First-principles data

When FeB-type titanium monosilicide (No. 62) (+1% biaxial strain parallel to (001)) is calculated with DFT (PBEsol), the electron-phonon coupling constant λ is 0.118 and the electrons' mean free path at 300 K is 15.23 nm. We ran HSE06 hybrid DFT on AgGaSTe (No. 9) and found that its theoretical band gap is 1.57 eV. We ran DFT (PBEsol) on InFeVBr6 (P312) (remark: not the ground state) and found that its net magnetic moment is 0.72 μB per atom. When Zn₂Al (No. 12) is calculated with r2SCAN+SOC, the volume is 15.0 Å³ per atom. We ran DFT (PBEsol) on TaNbWRu (No. 99) and found that its elastic constant C13 is 168.7 GPa, its elastic constant C33 is 436.9 GPa, its elastic constant C44 is 89.76 GPa, its Drude plasma energy (mean over directions) is 4.126 eV, its Drude plasma energy (in the basal plane) is 4.256 eV and its Drude plasma energy (along c) is 3.854 eV. When V₂ZrS₅Te (No. 156) (at the lattice parameters of V₂MoS₅Te) is calculated with r2SCAN+D3(BJ), the density of states within about 0.2 eV of the Fermi level is 0.340 states/eV per atom, the spin polarisation near the Fermi level is -44.59 % and the largest spin moment on one atom is 0.938 μB. We ran r2SCAN+D3(BJ) on BiSbSTe₂ (No. 12) and found that its mean distance from Te to its 3 nearest neighbours is 3.104 Å. When BaCu₂Al (No. 12) is calculated with HISS+SOC, the theoretical band gap is 0.00 eV. We ran SOGGA on CdSe (P3121) and found that its lowest optical phonon at the zone centre (negative if imaginary) is 24.09 cm⁻¹. We ran HSE06 hybrid DFT on MgScGaS₄ (No. 74) (at the lattice parameters of MgScInS₄) and found that its theoretical smallest direct gap is 1.353 eV. When Ca₆Mg₃AgAu₂ (No. 65) is calculated with AM05, the volume is 26.8 Å³ per atom. When Nb₃Mn₂Ag (No. 123) is calculated with WC, the density of states within about 0.4 eV of the Fermi level is 0.788 states/eV per atom. When LuAlCO (No. 166) is calculated with SOGGA11, the volume is 13.1 Å³ per atom. When Lu₂Mn₃NiSi₄ (No. 21) is calculated with r2SCAN meta-GGA (remark: doubtful; without LO-TO splitting), the highest zone-center phonon frequency is 444 cm⁻¹. When BeZnTe₂ (No. 156) is calculated with PBEsol+SOC, the hole mass (harmonic mean over directions) is 0.246 m_e. We ran PBEsol+DMFT on TiSi2-type titanium digermanide (uniaxial strain ε = -1.5% along [001]) and found that its theoretical band gap is 0.00 eV. Measurements on unstrained TiGe2 (Fddd) find a band gap of 0 eV (metallic, no gap). When ReFeB₂ (No. 38) is calculated with SCAN, the density of states within about 0.2 eV of the Fermi level is 0.440 states/eV per atom, the mean Fermi velocity is 4.116 10⁵ m/s, the spin polarisation near the Fermi level is -24.36 % and the largest spin moment on one atom is 2.161 μB. We ran WC+U on La₂TiInO₆ (No. 148) and found that its largest spin moment on one atom is 0.639 μB. When molybdenum monophosphide (MoP) (No. 225) is calculated with r2SCAN meta-GGA, the density of states within about 0.2 eV of the Fermi level is 1.211 states/eV per atom, the mean Fermi velocity is 3.929 10⁵ m/s and the energy relative to the WC type structure is 709.4 meV/atom. When 2H-tungsten(IV) sulfide (No. 194) (uniaxial strain ε = +0.75% along [112̄0]) is calculated with rev-vdW-DF2 (remark: without LO-TO splitting), the highest zone-center phonon frequency is 429 cm⁻¹. In experiments on WS2 (P63/mmc), the highest zone-centre phonon is 438 cm⁻¹ (at 300 K, by infrared reflectance, on a pressed pellet). When MgZnGeSe4 (I-4) is calculated with r2SCAN meta-GGA, the elastic constant C33 is 54.16 GPa, the elastic constant C44 is 29.86 GPa, the highest zone-centre vibration of the computed cell is 298.2 cm⁻¹, the Poisson's ratio (Hill average) is 0.262, the longitudinal speed of sound in a polycrystal is 3.863 km/s and the transverse speed of sound in a polycrystal is 2.193 km/s. When Ir2In2B (Immm) is calculated with AM05, the density of states within about 0.2 eV of the Fermi level is 0.320 states/eV per atom. When InGaPAs (P3m1) is calculated with PET-OMAD-S (machine-learned potential), the shear modulus (Hill average) is 32.01 GPa, the Young's modulus (Hill average) is 82.01 GPa, the elastic constant C11 is 107.3 GPa, the elastic constant C12 is 46.44 GPa, the elastic constant C13 is 30.56 GPa and the elastic constant C33 is 132.5 GPa. When NaInSnF₆ (No. 149) is calculated with HSE06 hybrid DFT, the lowest optical phonon at the zone centre (negative if imaginary) is 48.18 cm⁻¹. We ran GFN1-xTB (tight binding) on η-Ti₃N₂ (No. 166) (at 15 gigapascals) and found that its volume is 10.2 Å³ per atom. We ran DFT (PBEsol) on Ca₂PbSe₃ (No. 164) and found that its static dielectric constant is 20.3. When silver dithionate (AgSO₃) (No. 11) is calculated with HSEsol, the bulk modulus is 63 GPa. When CaAgI₂Br (No. 5) is calculated with HSE06 hybrid DFT, the mean electron effective mass is 0.28 electron masses. We ran r2SCAN meta-GGA on SrCaZn₂Cl₈ (No. 82) and found that its formation energy is -2.08 eV per atom. When CrTaF6 (Fm-3m) is calculated with DFT (PBEsol), the theoretical band gap is 0.00 eV. We ran HSE06 hybrid DFT on CdZnTe₂ (No. 25) (-1% biaxial strain parallel to (001)) (remark: without LO-TO splitting) and found that its highest zone-center phonon frequency is 192 cm⁻¹. When Si₄GeC₃ (No. 215) is calculated with DFT-LDA, the density of states within about 0.2 eV of the Fermi level is 0.134 states/eV per atom.